NaH4N3C3O4 in P-1, triclinic (-1% uniaxial strain along [001]) was studied in PBE+D3(BJ), where its average volume per atom equals 9.8 Å³/atom. As measured, unstrained NaH4N3C3O4 (P-1) has a volume of 9.97 Å³/atom (296 K, diffraction).

Sn4AsF4Cl in Cm, monoclinic (+2% biaxial strain in the (010) plane) was studied in vdW-DF2, where its average volume per atom equals 25.8 Å³/atom.

Li4ScNbN4 in P2/m, monoclinic (-2% uniaxial strain along [100]) was studied in PET-MAD-S 1.6 (machine-learned potential), where its average volume per atom equals 9.4 Å³/atom.

HgCd2SeTe2 in I-4m2 was studied in PET-OMat-S (machine-learned potential), where its average volume per atom equals 34.3 Å³/atom.

ScRe2SiC in Cmcm, orthorhombic was studied in DFT (PBE), where its average volume per atom equals 15.1 Å³/atom.

Within revPBE, InBN2 in P3m1, trigonal is found to have an average volume per atom of 10.9 Å³/atom.

ZnAl2 in P-3m1 (-1% biaxial strain in the (0001) plane) was studied in DFT (PBE) (remark: doubtful: the k-mesh, or the interpolation on it, may be too coarse), where its average volume per atom equals 15.8 Å³/atom.

sulfur in P3221, trigonal (at 4.5 GPa) was studied in revPBE+D3, where its average volume per atom equals 19.3 Å³/atom. When S (Fddd) at ambient pressure is measured, the volume is 25.76 Å³/atom (298 K, diffraction).

Within PET-OMat-S (machine-learned potential), Co4Pd3Ni in Amm2, orthorhombic (-2% biaxial strain in the (001) plane) is found to have an average volume per atom of 12.4 Å³/atom.

Within DFT (PBEsol), GaAlO3 in Cm, monoclinic is found to have an average volume per atom of 10.0 Å³/atom.

baddeleyite-type titanium dioxide in P21/c, monoclinic was studied in revPBE, where its average volume per atom equals 10.2 Å³/atom. Experiment gives TiO2 (P21/c) a volume of 8.68 Å³/atom (diffraction).

Within DFT (r2SCAN), Ta2NbW2C5 in C2/m, monoclinic (+1.5% uniaxial strain along [001]) is found to have an average volume per atom of 11.0 Å³/atom.